Calculated properties

r²SCAN gives Rh₄IrIn₅ (space group P4/mmm) a volume per atom of 16.5 Å³/atom.
When EuNi12B6 (R-3m) is measured, the volume is 10.27 Å³/atom (diffraction). r²SCAN gives EuNi₁₂B₆ (space group R-3m) a volume per atom of 10.0 Å³/atom.
r²SCAN gives Ca₄Pu₃TiN₈ (space group R-3m) a volume per atom of 14.2 Å³/atom.
r²SCAN predicts that VPt₆Sn (space group P4/mmm) has a volume per atom of 15.6 Å³/atom.
r²SCAN predicts that Rh₂TiAl (space group I4/mmm) has a volume per atom of 14.0 Å³/atom.
r²SCAN gives Li₄GdTcO₆ (space group C2) a volume per atom of 10.6 Å³/atom.
As measured, Ba2Ti13O22 (Cmce) has a volume of 11.20 Å³/atom (diffraction). r2SCAN+U predicts that Ba₂Ti₁₃O₂₂ (space group P2₁) has a volume per atom of 11.6 Å³/atom.
r2SCAN+rVV10 gives C₂₄H₁₂N₂S₂ (space group P-1) a volume per atom of 10.9 Å³/atom.